Relaxed structures from a DFT study of Rh on Al's site in Al2O3 (R-3c)

They can include metastable forms and reference structures, such as a clean host or a free molecule. Learned potentials proposed many of the starting structures, and made any amorphous part.

A periodic cell (Al31O48Rh, charge -4), relaxed in r2SCAN with forces of up to 0.47 eV/Å left:
80
Lattice="-4.7595 -8.2436 0 -9.5189 0 0 -4.7595 -2.7479 -8.6638" pbc="T T T"
Al -14.203 -8.243 -8.422
Al -7.194 -4.224 -8.442
Al -11.882 -4.122 -8.393
Al -9.563 -8.324 -8.346
Rh -9.774 -10.593 -7.712
O -13.388 -9.596 -7.578
O -8.215 -9.36 -7.581
O -15.771 -8.293 -7.583
O -11.287 -8.216 -7.581
O -13.558 -6.796 -7.576
O -8.794 -6.784 -7.574
O -10.981 -5.521 -7.568
O -6.227 -5.536 -7.589
O -13.442 -4.456 -7.616
O -8.87 -4.307 -7.597
O -11.096 -2.666 -7.567
O -6.908 -2.87 -7.42
Al -7.104 -6.918 -6.738
Al -11.967 -6.834 -6.704
Al -9.46 -2.753 -6.731
Al -11.82 -9.645 -6.26
Al -9.525 -5.516 -6.269
Al -14.292 -5.379 -6.265
Al -16.645 -9.683 -6.208
O -14.989 -9.733 -5.385
O -12.629 -8.138 -5.38
O -7.85 -8.118 -5.404
O -15.182 -6.852 -5.394
O -10.433 -6.856 -5.385
O -12.614 -5.605 -5.402
O -7.882 -5.611 -5.432
O -10.236 -4.037 -5.402
O -8.104 -2.744 -5.351
O -10.316 -9.637 -5.274
O -5.515 -4.078 -5.317
O -12.709 -2.734 -5.303
Al -9.503 -8.236 -4.553
Al -11.886 -4.121 -4.56
Al -7.137 -4.117 -4.584
Al -14.266 -8.24 -4.455
Al -4.755 -2.745 -4.299
Al -11.895 -6.888 -4.082
Al -7.111 -6.868 -4.1
Al -9.508 -2.734 -4.073
O -6.256 -8.279 -3.305
O -13.514 -6.954 -3.271
O -8.773 -6.977 -3.255
O -6.455 -5.341 -3.3
O -3.824 -4.121 -3.259
O -10.96 -8.216 -3.199
O -11.15 -5.4 -3.247
O -8.614 -4.134 -3.247
O -11.142 -2.895 -3.223
O -6.405 -2.853 -3.249
O -8.775 -1.279 -3.231
O -4.021 -1.268 -3.245
Al -4.762 -5.488 -2.469
Al -9.501 -5.505 -2.397
Al -7.144 -1.383 -2.417
Al -2.358 -1.38 -2.447
Al -7.118 -4.136 -1.952
Al -9.504 -8.283 -1.931
Al -11.906 -4.137 -1.937
Al -14.311 -8.187 -1.408
O -5.693 -6.626 -1.427
O -12.499 -8.36 -1.09
O -7.864 -8.392 -1.111
O -10.2 -6.774 -1.096
O -12.812 -5.514 -1.128
O -8.064 -5.5 -1.095
O -10.241 -4.26 -1.099
O -5.485 -4.233 -1.094
O -7.853 -2.67 -1.121
O -3.141 -2.685 -1.08
O -10.481 -1.522 -1.139
O -5.659 -1.407 -1.081
Al -7.067 -6.917 -0.21
Al -11.804 -6.816 -0.229
Al -9.481 -2.797 -0.218
Al -4.79 -2.797 -0.233

A periodic cell (Al31O48Rh, charge -3, net moment 1 μB), relaxed in HSE06:
80
Lattice="-4.7595 -8.2436 0 -9.5189 0 0 -4.7595 -2.7479 -8.6638" pbc="T T T"
Al -9.497 -8.272 -8.428
Al -14.243 -8.222 -8.42
Al -7.175 -4.192 -8.435
Al -11.878 -4.123 -8.409
Rh -4.902 -2.54 -7.651
O -13.438 -9.566 -7.566
O -8.281 -9.327 -7.598
O -11.176 -8.373 -7.575
O -15.8 -8.281 -7.581
O -13.521 -6.807 -7.585
O -8.78 -6.758 -7.582
O -10.973 -5.538 -7.582
O -6.215 -5.516 -7.58
O -13.434 -4.453 -7.628
O -8.85 -4.279 -7.589
O -11.129 -2.649 -7.571
O -6.896 -2.721 -7.539
Al -11.92 -6.89 -6.723
Al -7.102 -6.902 -6.731
Al -9.492 -2.739 -6.732
Al -9.52 -5.51 -6.268
Al -14.276 -5.385 -6.256
Al -16.687 -9.68 -6.216
Al -11.846 -9.667 -6.217
O -15.006 -9.731 -5.38
O -12.627 -8.146 -5.391
O -7.848 -8.123 -5.39
O -15.183 -6.859 -5.39
O -10.437 -6.87 -5.408
O -12.613 -5.622 -5.401
O -7.878 -5.617 -5.417
O -10.238 -4.032 -5.407
O -8.096 -2.754 -5.363
O -10.322 -9.646 -5.28
O -5.527 -4.106 -5.293
O -12.709 -2.74 -5.289
Al -9.514 -8.243 -4.558
Al -11.886 -4.127 -4.56
Al -7.14 -4.136 -4.557
Al -14.276 -8.241 -4.499
Al -4.757 -2.754 -4.305
Al -11.905 -6.879 -4.085
Al -7.124 -6.878 -4.095
Al -9.513 -2.74 -4.077
O -8.786 -6.973 -3.257
O -11.152 -5.396 -3.251
O -3.824 -4.124 -3.252
O -4.033 -1.263 -3.251
O -10.975 -8.215 -3.207
O -6.221 -8.247 -3.239
O -13.537 -6.976 -3.237
O -6.448 -5.389 -3.235
O -8.608 -4.138 -3.246
O -11.139 -2.885 -3.213
O -6.409 -2.87 -3.247
O -8.787 -1.265 -3.224
Al -9.51 -5.504 -2.399
Al -4.759 -5.483 -2.448
Al -7.134 -1.39 -2.422
Al -2.383 -1.381 -2.439
Al -9.522 -8.271 -1.945
Al -11.901 -4.122 -1.942
Al -7.121 -4.129 -1.94
Al -14.287 -8.229 -1.649
O -5.583 -6.648 -1.203
O -12.526 -8.353 -1.104
O -7.884 -8.375 -1.135
O -10.217 -6.763 -1.1
O -12.806 -5.495 -1.132
O -8.06 -5.501 -1.084
O -10.236 -4.245 -1.097
O -5.481 -4.224 -1.083
O -7.853 -2.66 -1.129
O -3.131 -2.664 -1.08
O -10.482 -1.48 -1.134
O -5.667 -1.395 -1.078
Al -7.181 -6.91 -0.209
Al -11.82 -6.823 -0.225
Al -9.48 -2.78 -0.225
Al -4.774 -2.772 -0.233

A periodic cell (Al31O48Rh, charge -4), relaxed in HSE06 with forces of up to 0.16 eV/Å left:
80
Lattice="-4.7595 -8.2436 0 -9.5189 0 0 -4.7595 -2.7479 -8.6638" pbc="T T T"
Al -14.325 -8.289 -8.411
Al -9.57 -8.165 -8.407
Al -11.891 -4.092 -8.408
Al -7.136 -4.133 -8.386
O -13.399 -9.579 -7.578
O -15.939 -8.382 -7.574
O -11.238 -8.318 -7.601
O -13.583 -6.868 -7.581
O -8.781 -6.623 -7.613
O -10.983 -5.5 -7.586
O -6.245 -5.537 -7.564
O -13.491 -4.55 -7.634
O -8.788 -4.217 -7.575
O -10.957 -2.689 -7.646
Rh -13.741 -2.557 -7.592
O -6.626 -2.615 -7.621
O -8.752 -8.939 -7.124
Al -11.947 -6.878 -6.734
Al -7.162 -6.914 -6.707
Al -9.456 -2.716 -6.717
Al -11.788 -9.665 -6.259
Al -9.516 -5.481 -6.279
Al -16.746 -9.641 -6.242
Al -14.311 -5.448 -6.235
O -15.013 -9.74 -5.405
O -12.615 -8.142 -5.403
O -15.175 -6.875 -5.391
O -10.422 -6.859 -5.432
O -12.608 -5.613 -5.421
O -7.879 -5.605 -5.406
O -10.233 -4.034 -5.39
O -8.053 -2.779 -5.428
O -7.786 -8.075 -5.28
O -5.508 -4.11 -5.307
O -12.704 -2.735 -5.25
O -10.338 -9.692 -5.244
Al -9.498 -8.256 -4.602
Al -7.128 -4.142 -4.569
Al -11.881 -4.136 -4.543
Al -14.265 -8.266 -4.435
Al -4.751 -2.762 -4.271
Al -11.896 -6.892 -4.105
Al -7.107 -6.889 -4.051
Al -9.515 -2.757 -4.103
O -10.926 -8.219 -3.27
O -13.516 -6.943 -3.274
O -8.606 -4.149 -3.253
O -6.399 -2.909 -3.252
O -8.739 -1.339 -3.332
O -6.213 -8.252 -3.234
O -8.783 -6.962 -3.234
O -11.162 -5.4 -3.247
O -6.432 -5.398 -3.219
O -3.825 -4.138 -3.226
O -11.122 -2.889 -3.186
O -4.011 -1.269 -3.246
Al -7.128 -1.411 -2.508
Al -9.52 -5.513 -2.396
Al -4.754 -5.527 -2.434
Al -2.348 -1.355 -2.42
Al -9.521 -8.271 -1.963
Al -11.927 -4.129 -1.92
Al -7.129 -4.133 -1.937
O -12.424 -8.4 -1.327
Al -14.201 -8.179 -1.216
O -7.888 -8.361 -1.118
O -10.253 -6.767 -1.095
O -5.62 -6.648 -1.144
O -12.837 -5.516 -1.069
O -8.091 -5.494 -1.093
O -10.278 -4.27 -1.077
O -5.483 -4.205 -1.079
O -7.871 -2.679 -1.13
O -3.099 -2.636 -1.081
O -10.453 -1.438 -1.055
O -5.645 -1.418 -1.124
Al -11.914 -6.963 -0.21
Al -7.215 -6.876 -0.205
Al -9.494 -2.844 -0.227
Al -4.75 -2.715 -0.243

A periodic cell (Al31O48Rh, charge +4), relaxed in HSE06 with forces of up to 0.34 eV/Å left:
80
Lattice="-4.7595 -8.2436 0 -9.5189 0 0 -4.7595 -2.7479 -8.6638" pbc="T T T"
Al -9.58 -8.17 -8.473
Al -7.174 -4.224 -8.475
Al -11.803 -4.106 -8.477
Al -14.273 -8.248 -8.437
O -13.321 -9.636 -7.589
O -8.694 -9.632 -7.607
O -15.947 -8.365 -7.595
O -11.187 -8.385 -7.563
O -8.805 -6.76 -7.594
O -13.546 -6.735 -7.591
O -10.969 -5.479 -7.591
O -6.183 -5.507 -7.573
O -8.778 -4.247 -7.594
O -13.509 -4.148 -7.592
O -6.308 -2.729 -7.631
O -11.173 -2.607 -7.576
Al -7.175 -6.874 -6.743
Al -11.881 -6.833 -6.742
Al -9.486 -2.781 -6.744
Rh -4.749 -2.761 -6.645
Al -9.519 -5.498 -6.257
Al -16.508 -9.567 -6.246
Al -11.998 -9.507 -6.223
Al -14.303 -5.635 -6.233
O -7.892 -8.181 -5.465
O -12.648 -5.566 -5.454
O -7.99 -2.755 -5.479
O -14.934 -9.734 -5.402
O -10.289 -9.736 -5.389
O -12.654 -8.074 -5.397
O -15.232 -6.923 -5.402
O -10.454 -6.862 -5.416
O -7.868 -5.627 -5.417
O -5.474 -4.057 -5.409
O -10.231 -3.994 -5.415
O -12.77 -2.71 -5.448
Al -9.498 -8.186 -4.553
Al -14.276 -8.242 -4.526
Al -11.862 -4.166 -4.548
Al -7.2 -4.141 -4.547
Al -11.898 -6.882 -4.072
Al -7.123 -6.865 -4.07
Al -9.537 -2.739 -4.067
Al -4.788 -2.743 -3.898
O -10.967 -8.255 -3.256
O -8.774 -6.988 -3.254
O -11.182 -5.39 -3.252
O -6.408 -5.373 -3.257
O -8.603 -4.108 -3.256
O -3.84 -4.128 -3.266
O -11.184 -2.859 -3.253
O -4.019 -1.259 -3.263
O -6.215 -8.251 -3.231
O -13.552 -6.98 -3.231
O -6.437 -2.862 -3.243
O -8.788 -1.263 -3.235
Al -9.516 -5.497 -2.434
Al -4.762 -5.499 -2.425
Al -7.147 -1.369 -2.421
Al -2.378 -1.373 -2.426
Al -14.276 -8.24 -1.917
Al -9.504 -8.238 -1.919
Al -11.898 -4.138 -1.917
Al -7.153 -4.109 -1.917
O -7.845 -8.375 -1.069
O -10.215 -6.761 -1.094
O -12.843 -5.506 -1.073
O -8.075 -5.471 -1.094
O -10.261 -4.264 -1.094
O -5.497 -4.229 -1.1
O -3.11 -2.651 -1.103
O -7.867 -2.612 -1.064
O -5.668 -1.372 -1.103
O -12.628 -8.328 -1.049
O -5.51 -6.775 -1.047
O -10.406 -1.384 -1.036
Al -11.837 -6.846 -0.312
Al -7.187 -6.83 -0.307
Al -9.525 -2.821 -0.302
Al -4.76 -2.752 -0.247

A periodic cell (Al31O48Rh, charge +4, net moment 4 μB), relaxed in HSE06 with forces of up to 0.44 eV/Å left:
80
Lattice="-4.7595 -8.2436 0 -9.5189 0 0 -4.7595 -2.7479 -8.6638" pbc="T T T"
Al -9.576 -8.187 -8.474
Al -7.149 -4.208 -8.469
Al -11.82 -4.106 -8.471
Al -14.273 -8.246 -8.426
O -13.33 -9.628 -7.592
O -8.664 -9.631 -7.571
O -15.945 -8.367 -7.596
O -11.182 -8.376 -7.571
O -8.8 -6.763 -7.591
O -13.55 -6.737 -7.596
O -10.967 -5.48 -7.594
O -6.182 -5.499 -7.575
O -13.522 -4.168 -7.567
O -8.773 -4.238 -7.604
O -6.359 -2.688 -7.577
O -11.175 -2.613 -7.57
Al -7.161 -6.869 -6.751
Al -11.887 -6.842 -6.752
Al -9.494 -2.77 -6.75
Rh -4.756 -2.749 -6.647
Al -9.525 -5.506 -6.259
Al -16.544 -9.577 -6.244
Al -11.987 -9.539 -6.236
Al -14.295 -5.619 -6.239
O -8.025 -2.753 -5.451
O -14.958 -9.738 -5.41
O -10.296 -9.736 -5.392
O -7.884 -8.164 -5.443
O -12.652 -8.092 -5.409
O -15.227 -6.915 -5.41
O -10.454 -6.871 -5.42
O -12.642 -5.581 -5.447
O -7.868 -5.618 -5.43
O -5.459 -4.054 -5.402
O -10.239 -4.01 -5.416
O -12.795 -2.702 -5.407
Al -9.501 -8.193 -4.56
Al -11.875 -4.16 -4.562
Al -7.187 -4.131 -4.553
Al -14.275 -8.243 -4.539
Al -11.899 -6.884 -4.09
Al -7.118 -6.868 -4.083
Al -9.511 -2.743 -4.084
Al -4.764 -2.747 -3.925
O -10.96 -8.251 -3.263
O -8.772 -6.98 -3.26
O -6.407 -5.37 -3.266
O -8.596 -4.11 -3.255
O -11.176 -2.858 -3.275
O -6.204 -8.243 -3.24
O -13.545 -6.979 -3.237
O -11.17 -5.392 -3.248
O -3.827 -4.131 -3.25
O -6.42 -2.858 -3.244
O -8.786 -1.257 -3.238
O -4.011 -1.256 -3.24
Al -9.508 -5.49 -2.425
Al -4.77 -5.506 -2.424
Al -7.146 -1.365 -2.418
Al -2.356 -1.369 -2.419
Al -14.272 -8.246 -1.909
Al -9.508 -8.249 -1.921
Al -11.913 -4.151 -1.918
Al -7.146 -4.106 -1.921
O -7.849 -8.366 -1.074
O -10.216 -6.764 -1.093
O -5.51 -6.774 -1.057
O -12.845 -5.518 -1.067
O -8.076 -5.47 -1.094
O -10.269 -4.26 -1.104
O -5.495 -4.231 -1.1
O -3.11 -2.656 -1.094
O -7.872 -2.614 -1.067
O -10.427 -1.389 -1.058
O -5.673 -1.373 -1.099
O -12.625 -8.338 -1.05
Al -11.841 -6.855 -0.303
Al -7.18 -6.824 -0.297
Al -9.531 -2.81 -0.302
Al -4.768 -2.749 -0.252

A periodic cell (Al31O48Rh, charge +4), relaxed in DD-RSH-CAM with forces of up to 0.20 eV/Å left:
80
Lattice="-4.7595 -8.2436 0 -9.5189 0 0 -4.7595 -2.7479 -8.6638" pbc="T T T"
Al -9.597 -8.158 -8.486
Al -7.18 -4.245 -8.483
Al -11.787 -4.1 -8.481
Al -14.27 -8.245 -8.432
O -13.307 -9.634 -7.588
O -8.748 -9.647 -7.587
O -15.951 -8.38 -7.589
O -11.191 -8.385 -7.562
O -8.811 -6.762 -7.597
O -13.55 -6.724 -7.584
O -10.965 -5.475 -7.593
O -6.181 -5.512 -7.571
O -8.777 -4.252 -7.595
O -13.5 -4.111 -7.577
O -6.278 -2.758 -7.637
O -11.173 -2.6 -7.578
Al -7.183 -6.882 -6.745
Al -11.879 -6.824 -6.739
Al -9.48 -2.781 -6.745
Rh -4.748 -2.76 -6.676
Al -9.519 -5.499 -6.254
Al -16.497 -9.581 -6.223
Al -12.001 -9.491 -6.205
Al -14.317 -5.649 -6.216
O -7.887 -8.181 -5.468
O -12.651 -5.57 -5.457
O -7.993 -2.751 -5.486
O -10.284 -9.76 -5.401
O -14.928 -9.738 -5.393
O -12.659 -8.069 -5.388
O -15.238 -6.93 -5.393
O -10.455 -6.865 -5.419
O -7.865 -5.629 -5.423
O -10.228 -3.993 -5.42
O -5.458 -4.037 -5.422
O -12.794 -2.71 -5.45
Al -9.497 -8.195 -4.56
Al -11.867 -4.163 -4.556
Al -7.195 -4.135 -4.559
Al -14.278 -8.243 -4.512
Al -11.897 -6.881 -4.075
Al -7.124 -6.86 -4.072
Al -9.543 -2.743 -4.064
Al -4.78 -2.744 -3.903
O -10.969 -8.255 -3.259
O -8.776 -6.993 -3.26
O -11.183 -5.387 -3.256
O -6.407 -5.368 -3.263
O -8.597 -4.107 -3.261
O -3.834 -4.126 -3.256
O -11.185 -2.859 -3.253
O -4.024 -1.255 -3.253
O -6.214 -8.249 -3.228
O -13.553 -6.982 -3.228
O -6.432 -2.864 -3.24
O -8.79 -1.261 -3.228
Al -9.515 -5.497 -2.44
Al -4.761 -5.498 -2.433
Al -7.145 -1.371 -2.426
Al -2.382 -1.372 -2.432
Al -14.276 -8.236 -1.909
Al -9.5 -8.245 -1.927
Al -11.904 -4.14 -1.924
Al -7.15 -4.102 -1.924
O -7.84 -8.376 -1.069
O -10.199 -6.759 -1.099
O -12.846 -5.515 -1.067
O -8.078 -5.462 -1.096
O -10.262 -4.269 -1.096
O -5.499 -4.229 -1.099
O -3.108 -2.653 -1.101
O -7.872 -2.603 -1.062
O -5.672 -1.368 -1.097
O -12.625 -8.32 -1.032
O -5.515 -6.767 -1.043
O -10.406 -1.383 -1.02
Al -11.81 -6.839 -0.323
Al -7.196 -6.822 -0.316
Al -9.529 -2.833 -0.305
Al -4.761 -2.751 -0.244

A periodic cell (Al31O48Rh, charge +4, net moment 2 μB), relaxed in DD-RSH-CAM with forces of up to 0.13 eV/Å left:
80
Lattice="-4.7595 -8.2436 0 -9.5189 0 0 -4.7595 -2.7479 -8.6638" pbc="T T T"
Al -9.618 -8.148 -8.512
Al -7.178 -4.273 -8.496
Al -11.753 -4.082 -8.499
Al -14.261 -8.252 -8.435
O -6.308 -2.788 -7.656
O -13.299 -9.638 -7.586
O -8.746 -9.591 -7.552
O -15.94 -8.384 -7.597
O -11.195 -8.384 -7.558
O -8.819 -6.769 -7.605
O -13.555 -6.739 -7.595
O -10.961 -5.472 -7.603
O -6.179 -5.533 -7.573
O -8.769 -4.26 -7.6
O -13.429 -4.155 -7.594
O -11.164 -2.589 -7.569
Al -7.195 -6.898 -6.756
Al -11.884 -6.814 -6.756
Al -9.467 -2.788 -6.747
Rh -4.764 -2.744 -6.565
Al -9.519 -5.497 -6.254
Al -16.473 -9.591 -6.215
Al -12.022 -9.456 -6.173
Al -14.355 -5.686 -6.216
O -7.909 -8.201 -5.496
O -12.669 -5.529 -5.51
O -7.98 -2.751 -5.492
O -14.917 -9.737 -5.387
O -10.333 -9.727 -5.36
O -12.675 -8.037 -5.378
O -15.255 -6.952 -5.387
O -10.471 -6.857 -5.424
O -7.864 -5.636 -5.429
O -5.455 -4.07 -5.417
O -10.229 -3.993 -5.425
O -12.803 -2.685 -5.383
Al -9.509 -8.194 -4.562
Al -11.865 -4.153 -4.561
Al -7.192 -4.14 -4.559
Al -14.284 -8.244 -4.494
Al -11.897 -6.88 -4.068
Al -7.131 -6.864 -4.076
Al -9.534 -2.741 -4.069
Al -4.766 -2.737 -3.88
O -10.974 -8.25 -3.254
O -8.777 -6.988 -3.273
O -11.185 -5.387 -3.269
O -6.409 -5.372 -3.269
O -8.597 -4.106 -3.269
O -3.833 -4.133 -3.251
O -11.18 -2.856 -3.255
O -6.214 -8.251 -3.224
O -13.556 -6.977 -3.229
O -6.427 -2.866 -3.239
O -8.786 -1.255 -3.222
O -4.026 -1.245 -3.239
Al -9.513 -5.496 -2.448
Al -4.768 -5.504 -2.436
Al -7.144 -1.371 -2.429
Al -2.378 -1.37 -2.432
Al -14.276 -8.235 -1.893
Al -9.486 -8.246 -1.939
Al -11.912 -4.147 -1.937
Al -7.15 -4.098 -1.936
O -7.837 -8.379 -1.075
O -10.183 -6.76 -1.108
O -12.84 -5.515 -1.068
O -8.074 -5.461 -1.103
O -10.267 -4.281 -1.111
O -5.5 -4.221 -1.11
O -3.109 -2.659 -1.109
O -7.866 -2.606 -1.072
O -5.661 -1.365 -1.108
O -12.638 -8.313 -0.996
O -5.51 -6.766 -1.035
O -10.393 -1.376 -0.988
Al -11.782 -6.825 -0.338
Al -7.201 -6.823 -0.325
Al -9.524 -2.861 -0.324
Al -4.76 -2.75 -0.25

A periodic cell (Al31O48Rh, charge +3, net moment 3 μB), relaxed in DD-RSH-CAM with forces of up to 0.16 eV/Å left:
80
Lattice="-4.7595 -8.2436 0 -9.5189 0 0 -4.7595 -2.7479 -8.6638" pbc="T T T"
Al -9.607 -8.157 -8.505
Al -7.175 -4.254 -8.523
Al -14.273 -8.224 -8.431
Al -11.864 -4.097 -8.44
O -13.317 -9.624 -7.601
O -8.716 -9.604 -7.597
O -15.937 -8.378 -7.601
O -11.195 -8.388 -7.574
O -13.544 -6.753 -7.588
O -8.812 -6.766 -7.606
O -10.967 -5.48 -7.591
O -6.202 -5.513 -7.586
O -8.768 -4.251 -7.606
O -11.175 -2.595 -7.568
O -13.513 -4.242 -7.522
O -6.346 -2.767 -7.549
Al -7.169 -6.881 -6.758
Al -9.473 -2.784 -6.759
Al -11.881 -6.831 -6.738
Rh -4.757 -2.788 -6.599
Al -9.514 -5.504 -6.259
Al -16.485 -9.599 -6.225
Al -11.981 -9.499 -6.207
Al -14.278 -5.604 -6.25
O -7.891 -8.198 -5.494
O -7.986 -2.757 -5.487
O -14.919 -9.738 -5.401
O -10.295 -9.736 -5.373
O -12.648 -8.081 -5.389
O -15.223 -6.912 -5.414
O -10.445 -6.874 -5.426
O -12.623 -5.6 -5.421
O -7.861 -5.635 -5.428
O -5.441 -4.085 -5.351
O -10.225 -3.998 -5.429
O -12.788 -2.706 -5.404
Al -9.503 -8.207 -4.567
Al -11.856 -4.163 -4.555
Al -7.174 -4.142 -4.566
Al -14.273 -8.231 -4.526
Al -11.898 -6.87 -4.082
Al -7.123 -6.862 -4.094
Al -9.518 -2.738 -4.081
Al -4.77 -2.751 -3.914
O -6.212 -8.245 -3.251
O -8.77 -6.989 -3.271
O -11.169 -5.387 -3.25
O -6.41 -5.376 -3.257
O -8.591 -4.107 -3.273
O -11.173 -2.861 -3.27
O -10.971 -8.242 -3.247
O -13.558 -6.984 -3.227
O -3.823 -4.128 -3.238
O -6.427 -2.859 -3.229
O -4.024 -1.252 -3.243
O -8.784 -1.25 -3.232
Al -9.51 -5.49 -2.44
Al -4.761 -5.501 -2.442
Al -7.145 -1.358 -2.407
Al -2.36 -1.372 -2.443
Al -14.284 -8.242 -1.902
Al -9.499 -8.249 -1.936
Al -11.905 -4.138 -1.929
Al -7.154 -4.083 -1.937
O -7.847 -8.365 -1.07
O -10.191 -6.751 -1.108
O -12.844 -5.514 -1.071
O -8.083 -5.444 -1.113
O -10.262 -4.25 -1.093
O -5.505 -4.227 -1.106
O -3.129 -2.653 -1.115
O -7.877 -2.602 -1.07
O -10.441 -1.385 -1.062
O -5.692 -1.353 -1.086
O -12.649 -8.307 -1.01
O -5.529 -6.783 -1.022
Al -11.791 -6.835 -0.332
Al -7.232 -6.796 -0.339
Al -9.528 -2.793 -0.281
Al -4.784 -2.735 -0.247

A periodic cell (Al31O48Rh, charge +2, net moment 2 μB), relaxed in DD-RSH-CAM with forces of up to 0.35 eV/Å left:
80
Lattice="-4.7595 -8.2436 0 -9.5189 0 0 -4.7595 -2.7479 -8.6638" pbc="T T T"
Al -9.553 -8.207 -8.46
Al -11.819 -4.105 -8.481
Al -14.266 -8.247 -8.431
Al -7.153 -4.155 -8.445
O -13.355 -9.623 -7.587
O -8.629 -9.584 -7.555
O -15.933 -8.356 -7.594
O -11.18 -8.363 -7.58
O -8.799 -6.754 -7.591
O -13.552 -6.726 -7.59
O -10.975 -5.482 -7.593
O -6.185 -5.49 -7.576
O -13.532 -4.154 -7.564
O -8.789 -4.241 -7.588
O -11.179 -2.614 -7.586
O -6.432 -2.64 -7.593
Al -11.883 -6.855 -6.749
Al -7.162 -6.865 -6.748
Al -9.514 -2.768 -6.742
Rh -4.737 -2.749 -6.663
Al -16.575 -9.569 -6.26
Al -11.977 -9.58 -6.273
Al -9.519 -5.496 -6.261
Al -14.298 -5.601 -6.231
O -10.278 -9.754 -5.408
O -14.983 -9.734 -5.411
O -12.639 -8.114 -5.418
O -7.872 -8.141 -5.429
O -15.218 -6.904 -5.407
O -10.447 -6.871 -5.423
O -12.637 -5.594 -5.435
O -7.864 -5.617 -5.424
O -10.247 -4.009 -5.422
O -5.474 -4.048 -5.386
O -12.796 -2.704 -5.401
O -8.056 -2.75 -5.423
Al -9.495 -8.201 -4.556
Al -7.186 -4.133 -4.558
Al -14.275 -8.253 -4.547
Al -11.865 -4.163 -4.55
Al -11.899 -6.884 -4.096
Al -7.126 -6.873 -4.088
Al -9.522 -2.743 -4.091
Al -4.762 -2.763 -3.94
O -10.961 -8.256 -3.269
O -13.547 -6.989 -3.25
O -8.779 -6.988 -3.256
O -11.173 -5.395 -3.257
O -6.409 -5.375 -3.261
O -11.177 -2.87 -3.26
O -6.208 -8.249 -3.243
O -8.597 -4.118 -3.25
O -3.828 -4.136 -3.239
O -6.421 -2.864 -3.237
O -8.789 -1.26 -3.243
O -4.024 -1.262 -3.248
Al -9.515 -5.503 -2.423
Al -4.766 -5.519 -2.415
Al -7.145 -1.364 -2.425
Al -2.361 -1.377 -2.411
Al -14.273 -8.245 -1.919
Al -9.499 -8.248 -1.926
Al -11.907 -4.137 -1.921
Al -7.142 -4.118 -1.917
O -7.852 -8.367 -1.083
O -12.615 -8.346 -1.071
O -10.223 -6.763 -1.099
O -5.487 -6.756 -1.082
O -12.826 -5.509 -1.073
O -8.066 -5.487 -1.085
O -10.257 -4.264 -1.096
O -5.487 -4.233 -1.09
O -7.875 -2.617 -1.066
O -3.099 -2.643 -1.086
O -10.427 -1.383 -1.067
O -5.671 -1.376 -1.098
Al -11.845 -6.858 -0.294
Al -7.145 -6.859 -0.275
Al -9.545 -2.805 -0.305
Al -4.748 -2.752 -0.241

A periodic cell (Al31O48Rh, charge +1, net moment 1 μB), relaxed in DD-RSH-CAM:
80
Lattice="-4.7595 -8.2436 0 -9.5189 0 0 -4.7595 -2.7479 -8.6638" pbc="T T T"
Al -7.153 -4.161 -8.45
Al -14.276 -8.247 -8.434
Al -9.536 -8.218 -8.447
Al -11.861 -4.121 -8.449
O -13.356 -9.623 -7.589
O -8.574 -9.565 -7.608
O -15.924 -8.351 -7.589
O -11.174 -8.371 -7.58
O -13.544 -6.765 -7.59
O -8.792 -6.752 -7.59
O -10.967 -5.499 -7.591
O -6.201 -5.499 -7.582
O -13.507 -4.28 -7.604
O -8.791 -4.242 -7.59
O -6.458 -2.657 -7.604
O -11.175 -2.625 -7.582
Al -11.886 -6.867 -6.747
Al -7.146 -6.866 -6.746
Al -9.518 -2.763 -6.747
Rh -4.76 -2.752 -6.682
Al -16.607 -9.583 -6.274
Al -11.952 -9.59 -6.267
Al -14.271 -5.559 -6.273
Al -9.517 -5.498 -6.265
O -14.993 -9.734 -5.418
O -10.278 -9.718 -5.392
O -12.634 -8.123 -5.416
O -7.865 -8.137 -5.424
O -15.206 -6.883 -5.417
O -10.443 -6.871 -5.421
O -12.627 -5.613 -5.424
O -7.865 -5.615 -5.421
O -10.245 -4.011 -5.422
O -5.481 -4.048 -5.395
O -12.798 -2.73 -5.4
O -8.058 -2.748 -5.426
Al -14.278 -8.246 -4.563
Al -9.501 -8.211 -4.562
Al -11.877 -4.157 -4.562
Al -7.177 -4.128 -4.562
Al -11.899 -6.881 -4.095
Al -7.129 -6.869 -4.095
Al -9.525 -2.745 -4.096
Al -4.762 -2.749 -3.986
O -10.967 -8.252 -3.259
O -6.211 -8.245 -3.252
O -13.549 -6.987 -3.251
O -8.783 -6.984 -3.256
O -11.172 -5.389 -3.257
O -6.409 -5.375 -3.259
O -8.598 -4.121 -3.257
O -11.178 -2.865 -3.261
O -8.793 -1.26 -3.253
O -3.832 -4.128 -3.249
O -6.416 -2.864 -3.246
O -4.027 -1.258 -3.247
Al -9.518 -5.499 -2.418
Al -4.758 -5.509 -2.412
Al -7.148 -1.371 -2.412
Al -2.369 -1.372 -2.412
Al -14.277 -8.246 -1.926
Al -9.515 -8.244 -1.925
Al -11.897 -4.128 -1.926
Al -7.141 -4.123 -1.925
O -12.623 -8.361 -1.085
O -7.863 -8.364 -1.089
O -10.24 -6.759 -1.093
O -5.49 -6.761 -1.083
O -12.824 -5.498 -1.092
O -8.066 -5.495 -1.094
O -10.245 -4.245 -1.094
O -5.487 -4.238 -1.09
O -7.864 -2.637 -1.091
O -3.109 -2.642 -1.091
O -10.44 -1.38 -1.085
O -5.679 -1.377 -1.091
Al -11.885 -6.868 -0.27
Al -7.149 -6.862 -0.27
Al -9.519 -2.766 -0.27
Al -4.759 -2.752 -0.242
